Pb3SnS4 [R-3m], at 4 GPa; DFT-LDA; V/N: 22.8 Å³ per atom
Zr2ZnN [Cmcm]; GGA-PBEsol; V/N: 15.2 Å³ per atom
double half-Heusler InNi2SbTi2; PET-OMat-S (machine-learned potential); V/N: 17.5 Å³ per atom
CNbTi [R3m, #160]; HSE; V/N: 13.5 Å³ per atom
Mg3PbSe4 [I-42m, #121]; PET-OMAD-S (machine-learned potential); V/N: 29.0 Å³ per atom
HfMgN2 [R-3m, #166], -1% axial strain in the [0001] direction; GGA-PBEsol; V/N: 11.1 Å³ per atom
BaCaTiSnO6 [F-43m]; vdW-DF2; V/N: 14.0 Å³ per atom
CuGa2Ru [P4/mmm, #123]; GGA-PBEsol; V/N: 13.2 Å³ per atom
As3B4Bi3In2 [P3m1, #156]; r2SCAN+SOC; V/N: 22.0 Å³ per atom
L21 AlCu2Ti; vdW-DF2; V/N: 14.5 Å³ per atom; vs experiment: volume = 13.66 Å³/atom (diffraction)
bcc Pt; N12; V/N: 15.3 Å³ per atom; vs experiment: Pt (Fm-3m): volume = 15.09 Å³/atom (diffraction)
perovskite-type O3RbTa; PET-OMAD-S (machine-learned potential); V/N: 13.0 Å³ per atom; vs experiment: O3RbTa (C2/m): volume = 16.53 Å³/atom (diffraction)
AgIn2NaS2Te2 [C2, #5]; HSE; V/N: 30.1 Å³ per atom
GeSi9 [R3m, #160]; PET-MAD-S 1.6 (machine-learned potential); V/N: 20.4 Å³ per atom
Ba2O3Sr [Immm, #71]; HSE; V/N: 19.8 Å³ per atom
GaInP2 [R-3m, #166]; r²SCAN; V/N: 23.1 Å³ per atom
KInO2 [P63/mmc], -1% biaxial strain in the (11-20) plane; DFT-LDA; V/N: 13.7 Å³ per atom
Al6YZr2 [P6/mmm, #191]; r²SCAN; V/N: 18.8 Å³ per atom
Cr3Rb3SSe5 [Cm, #8]; HSE; V/N: 24.3 Å³ per atom
Tl2BiOF5 [I4mm]; PBE0; V/N: 21.2 Å³ per atom
α-GeTe [R3m, #160]; PET-OMAD-S (machine-learned potential); V/N: 26.1 Å³ per atom; vs experiment: GeTe (Fm-3m): volume = 26.81 Å³/atom (diffraction)
Hg3S2Te [Imm2, #44]; PET-OMAD-S (machine-learned potential); V/N: 28.2 Å³ per atom
Ba2GeO4 [I4/mmm], +2% uniaxial strain along [001]; HSE; V/N: 14.9 Å³ per atom
Pb2SSe2Sn [Imm2, #44]; HSE12; V/N: 27.9 Å³ per atom
AgTi [Pmma, #51], (010) plane strained biaxially by +1.2%; GGA-PBEsol; V/N: 16.5 Å³ per atom; vs experiment: unstrained AgTi (P4/mmm): volume = 17.17 Å³/atom (diffraction)
rock-salt YSb [Fm-3m]; r²SCAN; V/N: 29.9 Å³ per atom; vs experiment: volume = 29.28 Å³/atom (diffraction)
AlB2P3 [P3m1], at 10 GPa; GGA-PBEsol; V/N: 13.1 Å³ per atom
Hg3Se2Te [Cm, #8]; GGA-PBEsol; V/N: 30.7 Å³ per atom
AlN [Fm-3m]; AM05; V/N: 8.3 Å³ per atom; vs experiment: AlN (P63mc): volume = 10.43 Å³/atom (diffraction)
Cd3HgS4 [P-43m]; WC; V/N: 24.9 Å³ per atom
Au2Ti [I4/mmm, #139], (100) plane strained biaxially by -2.4%; HSE; V/N: 16.9 Å³ per atom; vs experiment: unstrained Au2Ti (I4/mmm): volume = 16.74 Å³/atom (diffraction)
AgSi2Y3Zn3 [P-62m, #189]; GGA-PBEsol; V/N: 18.8 Å³ per atom